Mg<sub>2</sub>CuF<sub>8</sub> (magnesium copper fluoride) [#12]
functional: r2SCAN meta-GGA
formation energy per atom: -2.6 eV atom⁻¹

C<sub>7</sub>H<sub>5</sub>NO<sub>5</sub> [#2], -1.6% biaxial strain in the (100) plane
functional: HSE06+D3
calculated E<sub>g</sub> (direct): 3.635 eV
energy relative to the unstrained structure: 0.555 meV per atom
mean in-plane normal stress in the tension-positive convention: -0.384 GPa

intermetallic Pt<sub>16</sub>ZrBi [#12]
functional: DFT-LDA
remark: doubtful: it includes the strain energy of another functional's geometry
formation energy per atom: -0.2 eV atom⁻¹

Ga<sub>2</sub>S<sub>3</sub> (gallium sulfide) [#109], +1% uniaxial strain along [001]
functional: PET-OMat-S+D3(BJ) (machine-learned potential)
volume: 24 A^3/atom
experiment: unstrained Ga2S3 (Cc): volume 21.34 Å³/atom (294 K, diffraction)